DFT results

Formula  Space group  experimental value  Theory  Result
CaO3 (calcium oxide)  Aea2  -  r2SCAN, quasi-harmonic to first order  average linear CTE at 300 K (r2SCAN) 13.2 ppm/°C; mean αL (r²SCAN, 300–1000 K) 14.9 ppm/°C; average Grüneisen parameter at 300 K (r2SCAN) 1.16; isochoric temperature derivative of pressure at 300 K from r2SCAN 3.02 MPa/K
La2RuRh4B4 (lanthanum ruthenium rhodium boride)  Fmmm  -  r2SCAN, quasi-harmonic to first order  average linear CTE at 300 K (r2SCAN) 7.6 ppm/°C; mean αL (r²SCAN, 300–1000 K) 8.5 ppm/°C; average Grüneisen parameter at 300 K (r2SCAN) 1.73; isochoric temperature derivative of pressure at 300 K from r2SCAN 4.22 MPa/K
intermetallic FeCo2  P4/mmm  -  r2SCAN, quasi-harmonic to first order  average linear CTE at 300 K (r2SCAN) 8.4 ppm/°C; mean αL (r²SCAN, 300–1000 K) 9.1 ppm/°C; average Grüneisen parameter at 300 K (r2SCAN) 1.46; isochoric temperature derivative of pressure at 300 K from r2SCAN 4.95 MPa/K
ScTi4N5  Immm  -  r2SCAN, quasi-harmonic to first order  average linear CTE at 300 K (r2SCAN) 7.6 ppm/°C; mean αL (r²SCAN, 300–1000 K) 9.22 ppm/°C; average Grüneisen parameter at 300 K (r2SCAN) 1.94; isochoric temperature derivative of pressure at 300 K from r2SCAN 6.14 MPa/K
intermetallic Y11Mg9Ni4  Cmmm  -  r2SCAN, quasi-harmonic to first order  average linear CTE at 300 K (r2SCAN) 13.49 ppm/°C; mean αL (r²SCAN, 300–1000 K) 14.2 ppm/°C; average Grüneisen parameter at 300 K (r2SCAN) 1.23; isochoric temperature derivative of pressure at 300 K from r2SCAN 2.02 MPa/K
Ti4SnSi3  P21/m  -  r2SCAN, quasi-harmonic to first order  average linear CTE at 300 K (r2SCAN) 9.2 ppm/°C; mean αL (r²SCAN, 300–1000 K) 10.23 ppm/°C; average Grüneisen parameter at 300 K (r2SCAN) 1.60; isochoric temperature derivative of pressure at 300 K from r2SCAN 3.61 MPa/K
Hf2ZrGe2 (hafnium zirconium germanide)  P4/mbm  -  r2SCAN, quasi-harmonic to first order  average linear CTE at 300 K (r2SCAN) 8.3 ppm/°C; mean αL (r²SCAN, 300–1000 K) 8.6 ppm/°C; average Grüneisen parameter at 300 K (r2SCAN) 1.58; isochoric temperature derivative of pressure at 300 K from r2SCAN 3.33 MPa/K
Y2ReC2 (yttrium rhenium carbide)  Pnma  -  r2SCAN, quasi-harmonic to first order  average linear CTE at 300 K (r2SCAN) 6.5 ppm/°C; mean αL (r²SCAN, 300–1000 K) 7.4 ppm/°C; average Grüneisen parameter at 300 K (r2SCAN) 1.23; isochoric temperature derivative of pressure at 300 K from r2SCAN 2.47 MPa/K
intermetallic La4CoNi  Pmc2_1  -  r2SCAN, quasi-harmonic to first order  average linear CTE at 300 K (r2SCAN) 7.6 ppm/°C; mean αL (r²SCAN, 300–1000 K) 7.8 ppm/°C; average Grüneisen parameter at 300 K (r2SCAN) 0.57; isochoric temperature derivative of pressure at 300 K from r2SCAN 0.88 MPa/K
MgTi3N4 (magnesium titanium nitride)  Pm-3m  -  r2SCAN, quasi-harmonic to first order  average linear CTE at 300 K (r2SCAN) 8.2 ppm/°C; mean αL (r²SCAN, 300–1000 K) 10.0 ppm/°C; average Grüneisen parameter at 300 K (r2SCAN) 2.01; isochoric temperature derivative of pressure at 300 K from r2SCAN 6.41 MPa/K
α-zinc orthovanadate  -  linear thermal expansion coefficient = 18.1 10⁻⁶/K (298 to 873 K, mean coefficient)  r2SCAN, quasi-harmonic to first order  average linear CTE at 300 K (r2SCAN) 10.5 ppm/°C; mean αL (r²SCAN, 300–1000 K) 11.8 ppm/°C; average Grüneisen parameter at 300 K (r2SCAN) 1.41; isochoric temperature derivative of pressure at 300 K from r2SCAN 3.98 MPa/K
intermetallic ScMg2Al  P4mm  -  r2SCAN, quasi-harmonic to first order  average linear CTE at 300 K (r2SCAN) 17.4 ppm/°C; mean αL (r²SCAN, 300–1000 K) 18.5 ppm/°C; average Grüneisen parameter at 300 K (r2SCAN) 1.461; isochoric temperature derivative of pressure at 300 K from r2SCAN 2.68 MPa/K
TiW2Si6 (titanium tungsten silicide)  I4/mmm  -  r2SCAN, quasi-harmonic to first order  average linear CTE at 300 K (r2SCAN) 7.5 ppm/°C; mean αL (r²SCAN, 300–1000 K) 8.4 ppm/°C; average Grüneisen parameter at 300 K (r2SCAN) 1.68; isochoric temperature derivative of pressure at 300 K from r2SCAN 4.42 MPa/K
TiB  Cmcm  TiB (Pnma): linear thermal expansion coefficient = 8.6 10⁻⁶/K  r2SCAN, quasi-harmonic to first order  average linear CTE at 300 K (r2SCAN) 5.9 ppm/°C; mean αL (r²SCAN, 300–1000 K) 7.6 ppm/°C; average Grüneisen parameter at 300 K (r2SCAN) 1.33; isochoric temperature derivative of pressure at 300 K from r2SCAN 3.71 MPa/K
intermetallic Fe5Co3  Im-3m  -  r2SCAN, quasi-harmonic to first order  average linear CTE at 300 K (r2SCAN) 9.29 ppm/°C; mean αL (r²SCAN, 300–1000 K) 10.3 ppm/°C; average Grüneisen parameter at 300 K (r2SCAN) 1.65; isochoric temperature derivative of pressure at 300 K from r2SCAN 5.40 MPa/K
Co7NiSi16  Fm-3m  -  r2SCAN, quasi-harmonic to first order  average linear CTE at 300 K (r2SCAN) 8.2 ppm/°C; mean αL (r²SCAN, 300–1000 K) 9.3 ppm/°C; average Grüneisen parameter at 300 K (r2SCAN) 1.67; isochoric temperature derivative of pressure at 300 K from r2SCAN 4.66 MPa/K
hexagonal InFeO3  -  -  r2SCAN, quasi-harmonic to first order  average linear CTE at 300 K (r2SCAN) 5.9 ppm/°C; mean αL (r²SCAN, 300–1000 K) 7.3 ppm/°C; average Grüneisen parameter at 300 K (r2SCAN) 1.16; isochoric temperature derivative of pressure at 300 K from r2SCAN 3.22 MPa/K
CaNdAl3O7 (calcium neodymium aluminum oxide)  Cmm2  -  r2SCAN, quasi-harmonic to first order  average linear CTE at 300 K (r2SCAN) 7.5 ppm/°C; mean αL (r²SCAN, 300–1000 K) 8.9 ppm/°C; average Grüneisen parameter at 300 K (r2SCAN) 1.17; isochoric temperature derivative of pressure at 300 K from r2SCAN 2.65 MPa/K
Zn3CoFe8O16 (zinc cobalt iron oxide)  P-4m2  -  r2SCAN, quasi-harmonic to first order  average linear CTE at 300 K (r2SCAN) 7.1 ppm/°C; mean αL (r²SCAN, 300–1000 K) 8.5 ppm/°C; average Grüneisen parameter at 300 K (r2SCAN) 1.24; isochoric temperature derivative of pressure at 300 K from r2SCAN 3.80 MPa/K
ordered Mg0.5Zn0.5Te0.5Se0.5  R3m  -  r2SCAN, quasi-harmonic to first order  average linear CTE at 300 K (r2SCAN) 7.3 ppm/°C; mean αL (r²SCAN, 300–1000 K) 7.9 ppm/°C; average Grüneisen parameter at 300 K (r2SCAN) 0.75; isochoric temperature derivative of pressure at 300 K from r2SCAN 1.06 MPa/K
Tm2Mn2O7  Fd-3m  -  r2SCAN, quasi-harmonic to first order  average linear CTE at 300 K (r2SCAN) 7.8 ppm/°C; mean αL (r²SCAN, 300–1000 K) 9.2 ppm/°C; average Grüneisen parameter at 300 K (r2SCAN) 1.76; isochoric temperature derivative of pressure at 300 K from r2SCAN 5.05 MPa/K
VFeSi2 (vanadium iron silicide)  P2_1  -  r2SCAN, quasi-harmonic to first order  average linear CTE at 300 K (r2SCAN) 9.7 ppm/°C; mean αL (r²SCAN, 300–1000 K) 10.76 ppm/°C; average Grüneisen parameter at 300 K (r2SCAN) 1.57; isochoric temperature derivative of pressure at 300 K from r2SCAN 4.64 MPa/K
NiAs-type scandium monotelluride  P6_3/mmc  -  r2SCAN, quasi-harmonic to first order  average linear CTE at 300 K (r2SCAN) 12.6 ppm/°C; mean αL (r²SCAN, 300–1000 K) 13.3 ppm/°C; average Grüneisen parameter at 300 K (r2SCAN) 1.53; isochoric temperature derivative of pressure at 300 K from r2SCAN 2.40 MPa/K
scheelite-type hafnium germanate  -  -  r2SCAN, quasi-harmonic to first order  average linear CTE at 300 K (r2SCAN) 4.7 ppm/°C; mean αL (r²SCAN, 300–1000 K) 6.0 ppm/°C; average Grüneisen parameter at 300 K (r2SCAN) 1.13; isochoric temperature derivative of pressure at 300 K from r2SCAN 3.22 MPa/K; axial thermal expansivity along a at T = 300 K from r²SCAN 3.4 ppm/°C; αb (300 K, r2SCAN) 3.4 ppm/°C